Computed values

Compound, Space group, System, Method, Remark, Result, measured
MgCdW2O6, R3, -, DFT (PBE), -, density 8.434 g/cm³; mean distance to the nearest neighbour 2.053 Å; lattice constant a 5.045 Å; lattice constant c 16.09 Å; mean distance from the W site to its 6 nearest neighbours 2.063 Å, -
CaCd₂P₂, "P-3m1, trigonal", -0.8% [11-20] uniaxial strain, MACE-MPA-0 (machine-learned potential), -, volume 22.9 Å³ per atom, unstrained CaCd2P2 (P-3m1): volume 22.28 Å³/atom (diffraction)
WTi3CN3, P3m1, +0.5% uniaxial strain along [11-20], DFT (PBE), -, volume 10.2 Å³ per atom, -
InGaSeTe, -, freestanding sheet, AM05, doubtful, ionization potential 4.93 eV, -
ordered Hf₀.₂₅Zr₀.₇₅O₂, "Amm2, orthorhombic", "(001) biaxial strain, ε = +3%", DFT (PBEsol), -, calculated band gap 3.47 eV, -
FePtPdNi, "Pmm2, orthorhombic", "(001) biaxial strain, ε = +3.6%", DFT (PBE), -, volume 14.0 Å³ per atom, -
AgIn, P-6m2, -, DFT (PBE), -, volume 21.3 Å³ per atom, -
In₂GaAlS₅O, "Cm, monoclinic", -1.2% [010] uniaxial strain, optB88-vdW, -, mean electron mass 0.18 electron masses, -